trigonal HfWS2Se2 (P-3m1, no. 164) was studied in rVV10, where its volume per atom equals 22 Å³/atom.

Within BLYP, trigonal SrLaZn2Si2 (P-3m1, no. 164) (under biaxial strain of +2.25% in the (0001) plane) is found to have a volume per atom of 25 Å³/atom.

Within r²SCAN, trigonal Al2Ga2NAs3 (P3m1, no. 156) is found to have a volume per atom of 20 Å³/atom.

monoclinic WSe3O12 (C2, no. 5) (uniaxially strained by -1% along [001]) was studied in r²SCAN, where its volume per atom equals 10 Å³/atom.

trigonal lead metaantimonate (P-31m, no. 162) (uniaxially strained by +1.5% along [1-100]) was studied in r²SCAN, where its volume per atom equals 15 Å³/atom. In the lab, unstrained PbSb2O6 (P-31m) shows a volume of 14.54 Å³/atom (diffraction).

Within r²SCAN, monoclinic AuBi2S3F (P2_1/m, no. 11) is found to have a volume per atom of 23 Å³/atom.

Within PET-OMAD-S (machine-learned potential), LaAg5Se4 (C2/m) is found to have a volume per atom of 23 Å³/atom.

orthorhombic MgIr2C6 (Cmmm, no. 65) was studied in MACE-MPA-0 (machine-learned potential), where its volume per atom equals 13 Å³/atom.

triclinic YScTl2Se4 (P-1, no. 2) (atomic ordering with P2/m symmetry) was studied in PET-MAD-S 1.6 (machine-learned potential), where its volume per atom equals 28 Å³/atom.

Within MACE-MPA-0 (machine-learned potential), tetragonal Ta3B2 (P4/mbm, no. 127) is found to have a volume per atom of 13 Å³/atom.

monoclinic HgPbMg2Te4 (C2/m, no. 12) was studied in SG4, where its volume per atom equals 28 Å³/atom.

cubic CoNi7 (Fm-3m, no. 225) (under biaxial strain of -1% in the (001) plane) was studied in MEAM (force field), where its volume per atom equals 11 Å³/atom.

Within GGA-PBEsol, orthorhombic Nb4ReMo (Cmmm, no. 65) (under 1.5 GPa) is found to have a volume per atom of 16 Å³/atom.

Within rVV10, monoclinic TiZrVTe6 (Cm, no. 8) (under biaxial strain of -0.8% in the (001) plane) is found to have a volume per atom of 28 Å³/atom.

Within GGA-PBEsol, tetragonal CrPt2Cd (P4/mmm, no. 123) (uniaxially strained by -1.2% along [110]) is found to have a volume per atom of 15 Å³/atom.

Within r2SCAN+D3(BJ), trigonal Ga6TeSe2S3 (P3m1, no. 156) is found to have a volume per atom of 24 Å³/atom.